DFT results

BiTeI [#156] | vdW-DF-cx | a-axis lattice constant: 4.336 Å | unit cell dimension c: 6.868 Å [measured: a = 4.336, c = 6.84 Å]
orthorhombic Ru2Si3 | r2SCAN | a-axis lattice constant: 11.084 Å | lattice constant b: 8.946 Å | unit cell dimension c: 5.536 Å [measured: a = 10.991, b = 8.905, c = 5.495 Å (diffraction, on the paper's own axes)]